Calculated properties

Within GLLB-SC, CaMg2Sb2 (space group P-3m1) (uniaxially strained by +2.4% along [1-100]) is found to have a mh* (harmonic average over directions) of 0.260 mₑ. Within DFT (PBE), PbNb2O6 (lead niobate) (space group R3) ((0001) biaxial strain, ε∥ = +1%, ε⊥ = 0) is found to have a mh* (harmonic average over directions) of 2.500 mₑ, an E_strain of 1.430 meV atom⁻¹ and a half-trace of the in-plane stress tensor (compression negative) of 1.782 GPa. SrIn2P2 (space group P6_3/mmc) was studied in DFT (PBE), where its mh* (harmonic average over directions) equals 0.104 mₑ. Mo2SSe2Te (space group P21/m) (-1.2% biaxial strain in the (001) plane) was studied in r²SCAN+D3(BJ), where its mh* (harmonic average over directions) equals 1.279 mₑ, its E_strain equals 4.218 meV atom⁻¹ and its half-trace of the in-plane stress tensor (compression negative) equals -2.546 GPa. MgGeN2 (space group R-3m) was studied in DFT (PBEsol), where its mh* (harmonic average over directions) equals 0.674 mₑ, its G_Hill equals 152.9 GPa, its modulus of elasticity (Hill average) equals 365.2 GPa, its single-crystal elastic constant C11 equals 456.4 GPa and its single-crystal elastic constant C12 equals 114.9 GPa. rhombohedral germanium(II) telluride was studied in DFT (PBEsol), where its mh* (harmonic average over directions) equals 0.138 mₑ. As measured, GeTe (R3m) has a hole mass of 0.3 m_e (2e+20 carriers per cm³, density-of-states). AlYO3 (space group P3m1) was studied in DFT-LDA, where its mh* (harmonic average over directions) equals 1.248 mₑ. Within DFT (PBE), a sheet of InGe2SbS5 (isotropic in-plane strain of +3.6%) (remark: doubtful) is found to have a mh* (harmonic average over directions) of 0.605 mₑ. BiGaS2Te (space group Imm2) was studied in DFT (PBEsol), where its mh* (harmonic average over directions) equals 1.382 mₑ. tetragonal dicopper sulfide (uniaxially strained by +0.5% along [110]) was studied in DFT (PBEsol) (remark: doubtful), where its mh* (harmonic average over directions) equals 0.951 mₑ. As measured, Cu2S (P21/c) has a hole mass of 1.7 m_e (approximate, p-type bulk). Li2TaNbO6 (space group C2) ((100) biaxial strain, ε∥ = +2%, ε⊥ = 0) was studied in DFT-LDA, where its mh* (harmonic average over directions) equals 1.547 mₑ. Ba2ScTaO6 (space group P4/mmm) (-2.4% biaxial strain parallel to (001)) was studied in r2SCAN meta-GGA (remark: doubtful), where its mh* (harmonic average over directions) equals 1.611 mₑ. Within r²SCAN+D3(BJ), Ba3B2N4 (barium nitridoborate) (space group P2_12_12_1) (remark: doubtful) is found to have a mh* (harmonic average over directions) of 3.754 mₑ. Within DFT-LDA, Li2SiO3 (dilithium metasilicate) (space group Cmc2_1) ((001) biaxial strain, ε∥ = -3.6%, ε⊥ = 0) is found to have a mh* (harmonic average over directions) of 2.509 mₑ. Within r2SCAN meta-GGA, Ba2LaNbO6 (space group C2/m) (-1.6% biaxial strain parallel to (010)) (remark: doubtful) is found to have a mh* (harmonic average over directions) of 1.488 mₑ. ZrI4 (space group P-43m) (+2% biaxial strain in the (001) plane, other dimensions held) was studied in rev-vdW-DF2 (remark: doubtful), where its mh* (harmonic average over directions) equals 1.883 mₑ. HfZr3S8 (space group C222) was studied in r2SCAN meta-GGA (remark: doubtful), where its mh* (harmonic average over directions) equals 0.757 mₑ. AgVO3 (space group Fd-3m) (on the lattice of AgTaO3) was studied in PW91, where its mh* (harmonic average over directions) equals 0.851 mₑ. Within r2SCAN meta-GGA, NaLiTa2O6 (space group Cmmm) (remark: doubtful) is found to have a mh* (harmonic average over directions) of 1.669 mₑ. Within DFT-LDA, YSc2Al3N6 (space group C2/m) ((001) biaxial strain, ε∥ = +2%, ε⊥ = 0) is found to have a mh* (harmonic average over directions) of 0.464 mₑ. Pb2SSe (space group C2/c) was studied in DFT-LDA (remark: doubtful: the gap is so narrow that the bands may be inverted), where its mh* (harmonic average over directions) equals 0.091 mₑ. 2H-WS2 (space group P63/mmc) (+3% biaxial strain in the (0001) plane) was studied in optB88-vdW, where its mh* (harmonic average over directions) equals 0.589 mₑ, its E_strain equals 28.63 meV atom⁻¹ and its half-trace of the in-plane stress tensor (compression negative) equals 7.927 GPa. Measurements on WS2 (single layer, P63/mmc) find a hole mass of 0.4 m_e (monolayer, film, 110 K, ARPES). Within DFT (PBE), TaVO5 (space group P2_1/m) (+1.2% biaxial strain parallel to (001)) is found to have a mh* (harmonic average over directions) of 2.314 mₑ, an E_strain of 1.998 meV atom⁻¹ and a half-trace of the in-plane stress tensor (compression negative) of 1.973 GPa. Sn2Ge2SSe3 (space group Pm) (+0.8% biaxial strain parallel to (001)) was studied in rev-vdW-DF2, where its mh* (harmonic average over directions) equals 0.251 mₑ, its E_strain equals 0.715 meV atom⁻¹ and its half-trace of the in-plane stress tensor (compression negative) equals 0.618 GPa.